DFT results

HSE06 hybrid DFT run on strontium hydride iodide (P4/nmm) finished: calculated smallest direct gap = 4.45 eV
HSE06 hybrid DFT run on Ba4PtS3 (P4/mmm) finished: calculated smallest direct gap = 1.75 eV
HSE06+D3 run on CaGe2K2O12Te2 (R-3) finished: calculated smallest direct gap = 5.44 eV, mass density = 4.81 g/cc, formation energy ΔE_cp relative to the most competing phases = 3 meV/atom
HSE06 hybrid DFT run on K2NiP2 (Cmcm) finished: calculated smallest direct gap = 1.87 eV
HSE06 hybrid DFT run on LiO4SbZn (Imma) finished: calculated smallest direct gap = 3.41 eV
DFT (PBEsol) run on CsScO2 (R3m) finished: calculated smallest direct gap = 3.31 eV
HSE06 hybrid DFT run on H2ILuO5 (P1) finished: calculated smallest direct gap = 5.48 eV
HSE06+D3 run on ZrNCl (R-3m) finished: calculated smallest direct gap = 3.19 eV, mass density = 4.68 g/cc, formation energy ΔE_cp relative to the most competing phases = -171 meV/atom [measured: smallest direct gap = 3.4 eV (at an unstated temperature, by optical absorption)]